* Hg2BiBr (R-3m): PBE+D3(BJ) atomic volume 29.5 Å³ per atom
* Ge6SSe2Te3 (C2/m), under an applied pressure of 3 GPa: GGA-PBE atomic volume 23.2 Å³ per atom
* InAlN2 (Cm): GGA-PBE effective mass of electrons 0.17 mₑ
* gallium(III) nitride: GGA-PBEsol atomic volume 11.4 Å³ per atom; vs measured: volume 11.52 Å³/atom (diffraction)
* platinum silicide (Pm-3m): GGA-PBE bulk modulus 182 GPa
* hafnium disulphide, two-dimensional structure: PET-OMat-S (machine-learned potential) average in-plane Young's modulus of the sheet 72.37 N/m
* In3GaTe2S2 (P3m1), ε_biax = +0.75% in the (0001) plane: r2SCAN+D3(BJ) calculated lowest direct band-gap energy E_dir 0.777 eV
* Lu2Hf2Ni3As8 (P-4m2): GGA-PBE enthalpy of formation -0.76 eV per atom
* Mo3CrCN3 (Pm): GGA-PBEsol mean density of states in a window of roughly ±0.2 eV centred on E_F 0.521 states/eV per atom
* Ba3GdRhO6 (R-3c): PBE+U a 10.37 Å, cell length c 11.73 Å
* gallium(III) arsenide, uniaxial strain ε = -0.8% along [110]: GGA-PBE elastic strain energy 0.498 meV per atom, uniaxial normal stress (compression negative) -0.845 GPa
* Ba2CaTeO6 (I4/m): MACE-MPA-0 (machine-learned potential) (remark: doubtful) atomic volume 15.5 Å³ per atom
* Li2MgSnGe2 (R3m), ε_biax = +0.8% in the (0001) plane: GGA-PBE atomic volume 21.8 Å³ per atom
* Sc2GaN3 (P-3m1), +2.4% equibiaxial strain in (0001), other strain components zero: r²SCAN effective mass of electrons 0.44 mₑ
* P2Se (I41/amd): PET-OMAD-S (machine-learned potential) (remark: without LO-TO splitting) highest Γ-point phonon frequency 370 cm⁻¹
* YNbO4 (I-4m2): GGA-PBEsol lowest q = 0 optical phonon frequency ν_opt (minus sign if imaginary) -157.4 cm⁻¹